r²SCAN predicts that In5N3P2 (space group R-3m) has a V/N of 15.7 A^3/atom. PET-MAD-S 1.6 (machine-learned potential) gives W3Nb2Ta (space group P4/mmm) a V/N of 17.0 A^3/atom. r²SCAN+rVV10 predicts that Cu2Sb-type AlMnGe (space group P4/nmm) has a V/N of 14.7 A^3/atom. In experiments on AlMnGe (P4/nmm), the volume is 15.15 Å³/atom (diffraction). HSE predicts that HgCu2Cl2Br2 (space group C2) has a V/N of 27.1 A^3/atom. HSE predicts that Ti3Zr3Ge2As (space group P-62m) has a V/N of 17.8 A^3/atom. GGA-PBEsol predicts that Ta4CN3 (space group Pm) has a V/N of 11.7 A^3/atom. GGA-PBEsol gives D022 Al3Ta (-1% biaxial strain parallel to (100)) a V/N of 15.4 A^3/atom. When unstrained Al3Ta (I4/mmm) is measured, the volume is 15.75 Å³/atom (293 K, diffraction). PET-MAD-S 1.6+D3(BJ) (machine-learned potential) gives BaSbBiO6 (space group P312) a V/N of 16.5 A^3/atom.